DFT results

According to r²SCAN+rVV10, hexagonal AsKNi in P6$_{3}$/mmc has a density of 4.13 g/cm³, an energy above competing phases of 167 meV/atom, a cohesive energy of 3.23 eV/atom and a states at Fermi level of 0.92 per eV per atom. According to r2SCAN, ZnFe2Cr3O8 in R-3m has a density of 5.27 g/cm³, an energy above competing phases of 46 meV/atom, a cohesive energy of 5.18 eV/atom and a states at Fermi level of 0.58 per eV per atom. According to HSE06, tetragonal CsO$_{2}$Tl in P4$_{1}$2$_{1}$2 has a computed band gap of 2.45 eV. According to HSE06 with spin-orbit coupling, Cs2PbZnF6 in Fm-3m has an excess of the least direct gap over the band gap by HSE06 with spin-orbit coupling of 0.58 eV and a narrowing of HSE06's band gap by spin-orbit coupling of 0.72 eV. At the r²SCAN+U level, Ba2NiTcO6 in Fm-3m shows a formation energy of -2.31 eV per atom. At the r2SCAN level, orthorhombic Co$_{3}$Cs$_{2}$S$_{4}$ in Ibam shows a volume of 24.6 Å³ per atom. Measurements on Co3Cs2S4 (Ibam) find a volume of 24.73 Å³/atom (diffraction). According to r²SCAN+U (U by linear response), orthorhombic Ba$_{2}$F$_{5}$IMn in Immm (element: Mn) has a band gap by r2SCAN+U, with its own U and no V of 5.09 eV. At the r2SCAN level, tetragonal CSn$_{2}$Th$_{3}$ in P4/mbm (non-spin-polarized) shows a bulk modulus of 93 GPa. At the r2SCAN level, orthorhombic BeCeSi$_{2}$ in Cmcm shows a largest atomic moment of 0.70 μB, a magnetisation of 0.00 T, a size of the spin polarisation at Fermi level of 0.0 % and a lead of parallel spins over the best other order of -4 meV per magnetic atom. At the r²SCAN+rVV10 level, tetragonal Cs$_{2}$GeHgPo$_{4}$ in I-42m shows a shear modulus of 6.7 GPa and a Young's modulus of 17.8 GPa. At the r²SCAN+U+V level, hexagonal caesium nickel bromide (CsNiBr$_{3}$) in P6$_{3}$/mmc (element: Ni) shows a mean U by linear response in r2SCAN of 4.36 eV and a mean V to the ligands by linear response in r2SCAN of -0.19 eV. According to r²SCAN+rVV10, trigonal CCl$_{2}$Zr$_{2}$ in P-3m1 has a magnetic moment of 0.00 μB per atom. According to r2SCAN, orthorhombic Al$_{2}$NiSc in Cmcm has a density of 4.15 g/cm³, an energy above competing phases of -53 meV/atom, a cohesive energy of 4.65 eV/atom and a states at Fermi level of 0.40 per eV per atom. According to r²SCAN+U+rVV10, KMnO₂ in C2/m, No. 12 has a density of 3.99 g/cm³ and an energy above competing phases of 6 meV/atom. According to r2SCAN, Na2PtO2 in Immm has a shear modulus of 31 GPa and a Young's modulus of 83 GPa. According to r²SCAN+U, monoclinic Co$_{2}$O$_{6}$Sr$_{3}$ in C2/m has a magnetisation of 0.00 T. When Co2O6Sr3 (R-3c) is measured, the saturation moment per atom is 0.4091 μB (powder, in a saturating field, SQUID magnetometry). According to HSE06, triclinic AgAu$_{2}$F$_{6}$Lu in P-1 has a computed least direct gap of 2.51 eV. At the HSE06 level, NaMn4HO4 in I-4 shows a largest atomic moment of 3.86 μB, a magnetisation of 0.00 T and a lead of parallel spins over the best other order of -177 meV per magnetic atom. At the r2SCAN level, hexagonal CaPbSr in P-62m shows a formation energy of -0.73 eV per atom. At the r2SCAN level, monoclinic Sr$_{41}$Zn$_{19}$ in P2/m shows a volume of 40.3 Å³ per atom. At the r²SCAN linear response, Monte Carlo level, orthorhombic perovskite terbium orthoferrite shows a Néel temperature by linear response of 615 K. Measurements on it find a Néel temperature of 653 K (perovskite, Fe sublattice ordering, slightly canted). According to r2SCAN, SrNiPt₃B in P6/mmm, No. 191 has a magnetic moment of 0.00 μB per atom. According to r²SCAN+D4, triclinic C$_{6}$H$_{4}$O$_{4}$S$_{2}$ in P1 has a density of 1.76 g/cm³ and an energy above competing phases of 190 meV/atom. At the r2SCAN level, tetragonal Bi$_{2}$BrCaO$_{4}$ in P4/mmm shows a magnetic moment of 0.00 μB per atom. According to HSE06, monoclinic perovskite bismuth manganese trioxide in C2/c has a band gap by HSE06 of 1.64 eV. Experiment gives it a band gap of 0.9 eV (monoclinic distorted perovskite, powder, soft X-ray emission and absorption). According to TASK, Na2ThF6 in P321 has a computed excess of the least direct gap over the band gap in TASK of 0.04 eV. According to HSE06, cubic dipotassium hexabromoplatinate in Fm-3m has a computed band gap of 2.10 eV. At the PBE level, TiNb2Ni4Pt3 in Cm shows a volume of 14.2 Å³ per atom. According to r2SCAN, KCu3O4 in P4/mmm has a density of 4.23 g/cm³, an energy above competing phases of 41 meV/atom and a cohesive energy of 3.91 eV/atom. At the r²SCAN, of the electrons alone level, rhombohedral tungsten sulfide selenide (WSeS) in R3m shows a refractive index of 3.358 and a birefringence of 1.312. At the r2SCAN level, orthorhombic Br$_{2}$CaO$_{6}$ in Fdd2 shows a density of 3.70 g/cm³, an energy above competing phases of 98 meV/atom and a cohesive energy of 3.11 eV/atom. At the r²SCAN+rVV10 level, tetragonal AgBi$_{4}$Mn$_{4}$Na$_{3}$ in I4mm shows a density of 6.80 g/cm³, an energy above competing phases of 51 meV/atom, a cohesive energy of 2.76 eV/atom and a states at Fermi level of 0.11 per eV per atom.